formula  space group  theory  volume [Å³ per atom]  expt.
NaScTe2  I4/mcm  MACE-MPA-0 (machine-learned potential)  31.3  -
Sr2HfZrO6  Fm-3m  GGA-PBEsol  14.0  -
InAl5Sb6  C222  PET-OMat-S (machine-learned potential)  31.2  -
cubic Sr2NiWO6  -  PET-OMat-S (machine-learned potential)  12.8  Sr2NiWO6 (I4/m): volume = 12.22 Å³/atom (diffraction)
CuCd  Pm-3m  r²SCAN  15.6  -
Er2Mn5Fe6Co6  R-3m  GGA-PBE  12.8  -
RbOH  P21/m  PBE+D3(BJ)  16.9  -
ScInN2  P4/mmm  GGA-PBE  12.3  -